With rVV10, we obtain for Cr3Si-type V<sub>3</sub>Ge ([001] axis strained uniaxially by -1.5%) a calculated band-gap energy of 0.0 eV. In the lab, unstrained V3Ge (Pm-3n) shows a band gap of 0 eV (a metal, no gap).

Calculations on HfZrSnS<sub>6</sub> in R3, #146 with HSE06+D3(BJ) yield a calculated band-gap energy of 1.1 eV.

With PBEsol, we obtain for Ti<sub>4</sub>Ta<sub>4</sub>CrMo in P-1, #2 (under biaxial strain of -2.4% in the (001) plane) a calculated band-gap energy of 0.0 eV.

Calculations on B2 AuMg with HSE06 yield a calculated band-gap energy of 0.0 eV.

With PBEsol, we obtain for Hf<sub>4</sub>Ta<sub>3</sub>WSi<sub>4</sub> in I-42m, #121 a calculated band-gap energy of 0.0 eV.

Calculations on rubidium dibromoiodide in R-3m, #166 with rSCAN yield a calculated band-gap energy of 2.2 eV.

With r2SCAN, we obtain for 4H-silicon carbide (+3% [0001]/[1-100] shear strain) a calculated band-gap energy of 2.4 eV. Experimentally, unstrained SiC (4H, P63mc) has a band gap of 3.26 eV (indirect).

With DD-r2SCANH, we obtain for Ca<sub>4</sub>MgTe<sub>5</sub> in R-3m, #166 a calculated band-gap energy of 2.8 eV.